wurtzite ZnS (P63mc), temperature: 300 / Boltzmann equation in the hybrid HSE06 / mean lattice thermal conductivity at 300 K by the Boltzmann equation in HSE06 36.17 W/(m K) / lattice thermal conductivity in HSE06 at 300 K in the worst direction 35.6 W/(m K) / ratio of the best direction's lattice thermal conductivity to the worst's at 300 K by the Boltzmann equation in HSE06 1.05 / mean width of the phonons, as a share of their frequency, at 300 K by the Boltzmann equation in HSE06 1.90 % / share of the lattice thermal conductivity that is tunnelling between modes at 300 K by the Boltzmann equation in HSE06 0.00 %; vs measured: ZnS (F-43m): thermal conductivity = 27 W/(m K) (300 K)